Computed values

Calculations on MgFeO3 (space group R-3) (+4.5% biaxial strain in the (0001) plane) with PBE yield a volume per atom of 10.3 Å^3/atom.
Calculations on hcp Zn (space group P63/mmc) (at 5 GPa) with r2SCAN yield a volume per atom of 13.8 Å^3/atom. Measurements on Zn (P63/mmc) at ambient pressure find a volume of 15.21 Å³/atom (diffraction).
Calculations on Ti3Al (space group Fm-3m) with MACE-MPA-0 (machine-learned potential) yield a compression modulus of 120 GPa. Experiment gives Ti3Al (P63/mmc) a bulk modulus of 113 GPa.
With PBE, we obtain for Pb2CoMgO4 (space group P4/mmm) a calculated bandgap of 0.00 eV.
Calculations on defect chalcopyrite CdGa2Se4 with PBEsol yield a hole effective mass mh* harmonically averaged over directions of 0.268 m_e.
With SCAN, we obtain for YAl3Ga2N6 (space group P3m1) (-3.6% biaxial strain in the (0001) plane, other dimensions held) a calculated minimum direct band gap of 1.004 eV.
With TPSS, we obtain for Sn (space group Fm-3m) a calculated bandgap of 0.00 eV. As measured, Sn (α (gray tin)) has a band gap of 0.0 eV.
Calculations on In2AlGaN4 (space group Pm) with PBE yield a calculated bandgap of 0.67 eV.